Simulation summary

Crystal	Space group	Case	Theory	Remark	Result	measured
La2FeNiGa4	Amm2	+1.2% biaxial strain in the (001) plane	GGA-PBE	-	calculated band gap 0.00 eV	-
RbLi6BiO6	R-3m	-	MACE-MPA-0 (machine-learned potential)	without LO-TO splitting	highest phonon wavenumber at q = 0 (without LO–TO splitting) 563 1/cm	-
full-Heusler MnCo2Si	-	-	GGA-PBE	-	electronic density of states near the Fermi level (within about 0.2 eV) 0.292 states/eV per atom; avg. Fermi velocity vF 5.320 10⁵ m/s; spin polarization ratio near the Fermi energy 99.43 %; max. atomic spin moment ms 2.851 Bohr magnetons	ordered moment 3.57 μB (Heusler, for Mn)
YTiO3	R3c	-	r²SCAN	doubtful: it includes the strain energy of another functional's geometry	E_form -3.47 eV atom⁻¹	-
MoBiBr	P-6m2	-	LDA	-	E_form 0.13 eV atom⁻¹	-
TaNbP2	Cm	-	PET-OMat-S (machine-learned potential)	without LO-TO splitting	highest phonon wavenumber at q = 0 (without LO–TO splitting) 407 1/cm	-
Co4GeSi3	R3	-	PET-OMat-S (machine-learned potential)	-	average volume per atom 11.3 Å3/atom	-
Ta2WMo3	Amm2	-	EAM (force field)	-	average volume per atom 16.4 Å3/atom	-
silica (SiO2)	I-4m2	under biaxial strain of +0.75% in the (100) plane	GGA-PBEsol	doubtful	hole eff. mass (directional harmonic avg.) 2.774 m_e	-
Al3P2As	P3m1	+1% uniaxial strain along [0001], other dimensions held	GGA-PBE	-	calculated minimum direct energy gap 1.809 eV	-
PbGeP2	R3m	at p = 3 GPa	rev-vdW-DF2	-	average volume per atom 25.2 Å3/atom	-
NaZnCO3F	P-6m2	-	TPSS	-	calculated minimum direct energy gap 2.520 eV	-
In4Te2SeS	P3m1	+0.5% uniaxial strain along [11-20]	PBE+D3(BJ)	-	average transverse strain -0.152 %	-
CdZnSe2	P3m1	-	PBE+D3(BJ)	-	calculated band gap 0.73 eV	CdZnSe2 (alloy, F-43m): band gap 2.1 eV (experimental value quoted from Adachi's 2009 compilation)
SnSi7	R3	at p = 6 GPa	LDA	-	minimum optical phonon frequency ω_min at the Γ point (imaginary modes negative) 57.20 1/cm	-
InBP2	R3m	under biaxial strain of +2.4% in the (0001) plane	PET-OMAD-S (machine-learned potential)	-	average volume per atom 18.4 Å3/atom	-
WMo3S8	Imm2	under biaxial strain of -2% in the (010) plane	GFN1-xTB (tight binding)	-	hole eff. mass (directional harmonic avg.) 1.288 m_e	-
cubic strontium hafnate	-	-	GGA-PBEsol	-	average volume per atom 13.9 Å3/atom	-
gallium phosphide (GaP)	R-3m	-2.4% biaxial (10-10) strain at constant perpendicular cell length	GGA-PBE	-	calculated minimum direct energy gap 1.056 eV	unstrained GaP (zincblende, F-43m): smallest direct gap 2.8 eV (0 K)
tetragonal strontium stannate	-	under biaxial strain of -3% in the (100) plane	r²SCAN	-	c-axis length 7.993 Å; theoretical density 6.583 g/cm3; mean distance to the closest neighbouring atom 2.126 Å; distance from tin to the closest atom in its first coordination shell 1.998 Å; longest Sn bond length in the first coordination shell 2.054 Å; relative change in the (100) interplanar spacing 2.405 %	unstrained SrSnO3 (perovskite, Pnma): density 6.434 g/cm³ (from unit-cell volume)
Zr2Cd	I4/mmm	-	TPSS	-	electronic density of states near the Fermi level (within about 0.2 eV) 0.872 states/eV per atom; avg. Fermi velocity vF 3.351 10⁵ m/s	-
Cu2GaScO4	P-3m1	-	PBE+U	-	average electron effective mass 0.44 m_e	-
SnGeSi2O8	Immm	-	GGA-PBE	-	E_form -1.89 eV atom⁻¹	-
BaMnS3	P6_3/mmc	-	r²SCAN	-	max. atomic spin moment ms 3.091 Bohr magnetons	-
LiCuBr2	-	sheet, +0.5% uniaxial strain in its plane, at right angles to a shortest lattice vector	HSE06+D3(BJ)	doubtful: the reference from which the result counts may be unsound	electron affinity (EA) 2.71 eV	-
A15 trivanadium silicide	Pm-3n	-	GGA-PBEsol	doubtful	isotropic shear modulus μ (Hill approximation) 33.47 GPa; Hill Young's modulus EH 95.30 GPa; C11 228.7 GPa; C12 197.7 GPa; ν_VRH 0.424; vL (polycrystal) 6.501 km s⁻¹	Young's modulus 213 GPa (ultrasonic), C11 233.6 GPa (single crystal, 77 K, ultrasonic), C12 151 GPa (A15, single crystal, 77 K), Poisson's ratio 0.298, longitudinal speed of sound 7.12 km/s (by ultrasound)
GaVGe2	R3m	at 1 GPa	PBE+D3(BJ)	-	average volume per atom 16.1 Å3/atom	-
Sn9Si3O16	C222	under biaxial strain of -1.5% in the (001) plane	r²SCAN	-	lattice parameter along the a axis 11.58 Å; unit cell dimension b 11.80 Å; c-axis length 5.760 Å; theoretical density 5.947 g/cm3; mean distance to the closest neighbouring atom 1.908 Å; distance from silicon to the closest atom in its first coordination shell 1.747 Å	-
tungsten diselenide (WSe2)	-	two-dimensional crystal	r²SCAN	-	electron affinity (EA) 3.69 eV	-
FeNiHf2O6	R3	-	SevenNet-0 (machine-learned potential)	-	average volume per atom 11.9 Å3/atom	-
CdZn6Se2Te5	R3m	-	MACE-MPA-0 (machine-learned potential)	-	minimum optical phonon frequency ω_min at the Γ point (imaginary modes negative) 20.39 1/cm	-
TiPt2CoSi4	Pm	under uniaxial strain of +0.75% in the [010] direction	MACE-MPA-0 (machine-learned potential)	-	elastic strain energy 0.200 meV atom⁻¹; σ (uniaxial, tension positive) 0.586 GPa	-